First-principles data

Within DFT (PBE), hexagonal InGaO<sub>3</sub> (pressurized to 1.5 GPa) is found to have a calculated bandgap energy of 1.54 eV. When InGaO3 (β-Ga2O3 type, C2/m) at ambient pressure is measured, the band gap is 3.3 eV (approximate).
Within r²SCAN+SOC, copper indium telluride (R-3m) is found to have a calculated bandgap energy of 0.00 eV. As measured, CuInTe2 (I-42d) has a band gap of 1.0 eV.
InGaPAs (P3m1) was studied in DFT (PBEsol), where its calculated bandgap energy equals 0.26 eV.
Al3 B5 N8 (Pmm2) (pressurized to 3 GPa) was studied in r2SCAN meta-GGA, where its calculated bandgap energy equals 3.42 eV.
C5 Mo2 Si2 Ti1 (R3m) (+3% uniaxial deformation along [1-100]) was studied in r2SCAN meta-GGA, where its calculated bandgap energy equals 0.00 eV.
Within B3LYP, shandite (Ni<sub>3</sub>Pb<sub>2</sub>S<sub>2</sub>) (-2% biaxial strain parallel to (0001)) is found to have a calculated bandgap energy of 0.00 eV.
defect chalcopyrite cadmium gallium selenide (-1% biaxial strain parallel to (001)) was studied in r2SCAN meta-GGA, where its calculated bandgap energy equals 1.94 eV. As measured, unstrained CdGa2Se4 (defect chalcopyrite, I-4) has a band gap of 2.43 eV (298 K).
Within HSE06@PBE, ZrGeSiO6 (P2) (at 10 GPa) is found to have a calculated bandgap energy of 6.42 eV.
Within r2SCAN meta-GGA, Hf1 O8 Si2 W1 (Imm2) (+2% biaxial strain parallel to (001)) is found to have a calculated bandgap energy of 0.51 eV.
Ge1 Si2 (P3m1) (-1% uniaxial deformation along [0001]) was studied in r²SCANh, where its calculated bandgap energy equals 1.13 eV.
Within DFT (PBE), Mg4ZrSiO8 (C2/m) (on the lattice of Mg4ZrTiO8) is found to have a calculated bandgap energy of 2.84 eV.
Within r2SCAN meta-GGA, O5 Ti1 W1 (I4mm) is found to have a calculated bandgap energy of 1.05 eV.
Within r2SCAN meta-GGA, Nb1 O10 Ta3 (Pm) is found to have a calculated bandgap energy of 2.46 eV.
chalcopyrite magnesium silicon phosphide was studied in HSE06@PBE, where its calculated bandgap energy equals 1.93 eV. Experimentally, MgSiP2 (I-42d) has a band gap of 2.34 eV (chalcopyrite, UV-vis-NIR transmittance).
CSi3 (Imm2) was studied in DFT (PBEsol), where its calculated bandgap energy equals 0.00 eV.
Within PBE0, HfSn3O8 (Pm) is found to have a calculated bandgap energy of 4.49 eV.
Within DFT (PBEsol), Al1 W2 (Fmmm) is found to have a calculated bandgap energy of 0.00 eV.
Within PBEsol0, Nb1 O5 Ta1 (Cm) is found to have a calculated bandgap energy of 4.36 eV.
Sc2AlGa3N6 (Cm) (at 1.5 GPa) was studied in HSE06 hybrid DFT, where its calculated bandgap energy equals 3.18 eV.
WReO6 (P4/mmm) was studied in rev-vdW-DF2, where its calculated bandgap energy equals 0.00 eV.
Cd1 Mn5 Te1 (P4/mmm) was studied in r2SCAN meta-GGA, where its calculated bandgap energy equals 0.00 eV.
Within HSE06@PBE, lithium zinc phosphate (I-4) (+1% uniaxial deformation along [001]) is found to have a calculated bandgap energy of 6.17 eV.
Within rSCAN, As1 B2 N1 (P-4m2) (+0.5% biaxial strain parallel to (110)) (remark: doubtful: the gap is so narrow that the bands may be crossed or inverted) is found to have a calculated bandgap energy of 0.14 eV.
Within DFT (PBEsol), Ge1 N8 Si5 (Pm) (+0.75% uniaxial deformation along [100]) is found to have a calculated bandgap energy of 4.01 eV.
Within DFT-LDA, O4 Ti1 W1 (Cmmm) (-2% biaxial strain parallel to (010)) is found to have a calculated bandgap energy of 0.00 eV.
Within SCAN, Ge1 O1 S4 Ta3 (P-6m2) is found to have a calculated bandgap energy of 0.00 eV.
Cd2 S1 Te1 (P-4m2) (under biaxial strain of +1.5% in the (110) plane, other dimensions fixed) was studied in DFT-LDA, where its calculated bandgap energy equals 0.43 eV.
Al1 Ga1 In2 P4 (Cm) (under biaxial strain of -3% in the (001) plane, other dimensions fixed) was studied in DFT (PBEsol), where its calculated bandgap energy equals 1.22 eV. Experiment gives unstrained Al0.25Ga0.25In0.5P (alloy, F-43m) a band gap of 2.25 eV (disordered alloy, at direct-indirect crossover composition).
Se1 Te7 W4 (Pm) was studied in r²SCAN+rVV10, where its calculated bandgap energy equals 0.00 eV.
C2 Si1 Zr1 (P6<sub>3</sub>mc) (under biaxial strain of +3% in the (0001) plane, other dimensions fixed) was studied in DFT-LDA, where its calculated bandgap energy equals 0.89 eV.
Within PBEsol0, cubic lithium bismuthide (Fm-3m) is found to have a calculated bandgap energy of 1.36 eV. Experiment gives Li3Bi (Fm-3m) a band gap of 0.7 eV (thermal gap).
lithium gallate (P4/mmm) (+1.6% [001] uniaxial strain, lateral dimensions fixed) was studied in HSE06@PBE, where its calculated bandgap energy equals 2.89 eV. When unstrained LiGaO2 (orthorhombic, Pna21) is measured, the band gap is 5.6 eV.